tetragonal ordered Sn0.125Si0.875 in P-4m2, No. 115, +0.5% biaxial strain parallel to (001); DFT-PBEsol; volume: 22 Å³/atom
rhombohedral CB4Cl6O in R3m, No. 160; vdW-DF2; volume: 22 Å³/atom; vs experiment: volume 22.69 Å³/atom (292 K, diffraction)
orthorhombic SnSi5 in Imm2, No. 44, -3% [001] uniaxial strain; PET-OMAD-S (machine-learned potential); volume: 22 Å³/atom
tetragonal ZrNbTa2Ge2 in P4mm, No. 99; hybrid DFT (HSE06); volume: 18 Å³/atom
trigonal ordered MgS0.5Te0.5 in P3m1, No. 156, -2% [0001] uniaxial strain; vdW-DF3-opt2; volume: 28 Å³/atom
TiAuB in Cmcm; r2SCAN+SOC; volume: 13 Å³/atom
tetragonal ordered Ta4Al0.5Ga0.5Ge in P422, No. 89, +2.4% biaxial strain parallel to (001); DFT (r2SCAN); volume: 17 Å³/atom
cubic Rh2AgSn in Fm-3m, No. 225; r2SCAN-L; volume: 16 Å³/atom